CuLaOSe in P4/nmm
functional: PBEsol
density: 7.084 g/cm3
average nearest-neighbor distance: 2.420 angstrom
a: 4.017 angstrom
c lattice constant: 8.642 angstrom
average distance from the Se site to its 4 nearest neighbors: 2.484 angstrom
lab value: a = 4.067, c = 8.797 Å (diffraction)

MgOsYSc in F-43m
functional: PBEsol
density: 7.352 g/cm3
average nearest-neighbor distance: 2.946 angstrom
a: 6.802 angstrom
average distance from the Sc site to its 8 nearest neighbors: 2.946 angstrom

In2As3Al3N8 in Pm
functional: PBE
density: 5.021 g/cm3
average nearest-neighbor distance: 1.946 angstrom
a: 6.392 angstrom
b lattice parameter: 3.164 angstrom
c lattice constant: 10.59 angstrom
β (conventional cell): 90.40 deg

dhcp Pd
functional: PBE
density: 11.53 g/cm3
average nearest-neighbor distance: 2.781 angstrom
a: 2.781 angstrom
c lattice constant: 9.158 angstrom
average distance from the Pd site to its 12 nearest neighbors: 2.788 angstrom
lab value: Pd (Fm-3m): density 12 g/cm³ (at STP)

Pd2CoFeB4 in Pm
functional: LDA
density: 8.884 g/cm3
average nearest-neighbor distance: 1.960 angstrom
a: 3.950 angstrom
b lattice parameter: 3.032 angstrom
c lattice constant: 5.789 angstrom
β (conventional cell): 90.18 deg

ZrGeO4 in P-4m2
functional: PBE
density: 5.761 g/cm3
a: 3.460 angstrom
c lattice constant: 5.487 angstrom

Bi5AsSe3Te3 in P3m1
functional: rVV10
density: 7.458 g/cm3
average nearest-neighbor distance: 3.038 angstrom
a: 4.345 angstrom
c lattice constant: 23.69 angstrom
average distance from the As site to its 3 nearest neighbors: 2.891 angstrom

AuAlSSe in Cc
functional: r2SCAN
density: 6.017 g/cm3
average nearest-neighbor distance: 2.323 angstrom
a: 8.729 angstrom
b lattice parameter: 9.050 angstrom
c lattice constant: 6.390 angstrom
β (conventional cell): 132.9 deg